crystal & space group & case & method & remark & result & experiment \\
\hline
H2P-Si(O)(O)-CH2-Si-F dimer structure (ε = −1%) & - & - & GGA-PBE & - & strain and crowding energy 1.02 eV per dimer; ionisation energy 4.61 eV & - \\
(1 0 0) cubic thorium telluride ThTe surface & Pm-3m & - & r²SCAN & - & surface energy 1.0 J/m2 & - \\
Sr2HfGeO6 & I4/m & ion: Cu, by: interstitial, directions: 1 & r²SCAN (on a learned potential's structures, which DFT didn't relax again where its forces were small, with any size correction from that potential's own relaxations) & - & migration barrier for interstitial Cu 1.29 eV & - \\
rhombohedral Sm-Pd-Cu compound SmPdCu4 & R3m & - & r²SCAN & - & formation energy -0.3 eV/atom & - \\
rhombohedral GeSi4O25As6 & R-3 & - & r²SCAN & - & formation energy -1.8 eV/atom & - \\
tin-doped Al36Ga12N48 subjected to −2% strain & - & - & our DFT code (r²SCAN, Freysoldt) & - & (+/−) depth 0.432 eV; correlation energy U -0.148 eV & - \\
(0 1 1) orthorhombic Y-Cu compound YCu2 surface & Imma & - & r²SCAN+rVV10 & - & work function 3.1 eV & - \\
monoclinic ScOI & C2/m & - & HSE06+D3 & - & net magnetic moment 0.0 μB/atom & - \\
monoclinic TlGeCl2F & P21/m & - & r²SCAN & - & density-of-states mass of the electrons 0.85 mₑ; electron mass in the lightest direction 0.34 mₑ; electron mass in the heaviest direction 2.00 mₑ; electrons' distance to the next band at their edge 1.08 eV; density-of-states mass of the holes 4.04 mₑ; hole mass in the lightest direction 1.29 mₑ & - \\
CuGaSe2, doped with 10^20.2 cm⁻³ P, grown at 950 °C with anion share 0 and copper share 0.4 & - & - & our DFT code (r²SCAN) & in holes, at the solubility limit & log10 of the doping limit per cm³ 20.51 & - \\
CoRuP & Pnma & - & GGA-PBEsol & - & formation energy -0.6 eV/atom & - \\
rhombohedral BaHfB2O6 & R-3c & - & GW (G₀W₀@r²SCAN) & - & calculated band gap 7.7 eV & - \\
Hf solute in Ag under +1 GPa at T = 750 °C & - & - & VASP (PBE) & positive pressure is hydrostatic tension & solute's relaxation volume 2.10 Å³; attempt frequency 2.88 THz; activation energy of the solute's diffusion 1.57 eV; log10 of the solute's D in cm²/s -9.827 & - \\
β-GaO2H & Pmn21 & - & r²SCAN & - & density 5.43 g/cm³; energy above competing phases 17 meV/atom; cohesive energy 4.42 eV/atom & GaO2H (orthorhombic, Pnma): density 5.2 g/cm³ \\
hexagonal rhodium lead antimonide Rh2PbSb & P-6m2 & - & r²SCAN & - & density 11.18 g/cm³; energy above competing phases 34 meV/atom; cohesive energy 4.40 eV/atom; states at Fermi level 0.44 per eV per atom & - \\
orthorhombic Ba-Rh-Ir compound Ba2RhIr3 & Pmna & - & r²SCAN & - & density 12.97 g/cm³; cohesive energy 5.28 eV/atom; states at Fermi level 0.77 per eV per atom & - \\
Ni2IrGa2 & Immm & (521) surface & r²SCAN & on (521), next to Ni & energy of CH4's fragments side by side in r2SCAN -0.05 eV & - \\
BAs:Be (35% BP, [Be] = 10^20.4 cm⁻³, growth temperature 900 °C, anion share 0.6) & - & - & our DFT code (r²SCAN) & - & acceptor level 0.0556 eV & - \\
orthorhombic nickel cadmium boride Ni9Cd2B9 & Cmcm & - & r²SCAN & - & volume 9 Å³/atom & - \\
oxygen-bridged dimer NC–Si(O)–O–Si–H on a surface strained by +1% & - & - & Quantum ESPRESSO (PBE, equivalent core) & - & Si 2p shift of the right atom 1.09 eV & - \\
cubic Co-Be compound CoBe & Pm-3m & no spin & GGA-PBE & - & volume 9 Å³/atom & CoBe (Pm-3m): volume 8.85 Å³/atom (diffraction) \\
Cs3TaSe4 & Pnma & As on Se's site & the study of a defect (r²SCAN+rVV10, against HSE06's band edges) & - & defect's formation energy in mid-gap, under the growth that favours it 1.07 eV; peak energy of the acceptor's emission 1.38 eV; defect's classical barrier to capture 1.17 eV & - \\
(10-10) hexagonal palladium platinum silicide PdPtSi3 surface & P63mc & - & r²SCAN & - & surface energy 1.1 J/m2 & - \\
orthorhombic cesium palladium platinum selenide Cs2PdPt2Se4 & Fmmm & - & r²SCAN+rVV10 & - & calculated band gap 0.9 eV & - \\